Task: estimate the r²SCAN result for ZrP2S6 (P42/m).
Answer: B0 25 GPa

Experimentally, BaMg(CO3)2 (R-3c) has a bulk modulus of 66.2 GPa (single crystal, single-crystal X-ray diffraction in a diamond-anvil cell).
Task: estimate the r²SCAN result for norsethite BaMg(CO3)2 (R-3c).
Answer: B0 75 GPa

Q: What does r2SCAN+rVV10 give for TiPO3F3 (P-1) (no spin)?
A: The B0 is 36 GPa.

Task: estimate the r²SCAN result for CaAgAs (P-62m).
Answer: B0 67 GPa

Q: What does r²SCAN give for Sc3Cu4Ge2 (P-62m) (no spin)?
A: The B0 is 114 GPa.

Task: estimate the r2SCAN+rVV10 result for silver gold mercury phosphide (Ag5Au3Hg4P8) (Pmm2).
Answer: B0 73 GPa

Task: estimate the r²SCAN result for molybdenum hydride (Mo9H11) (R-3m).
Answer: B0 251 GPa

Q: What does r²SCAN give for ScNiSi (P-62m)?
A: The B0 is 141 GPa.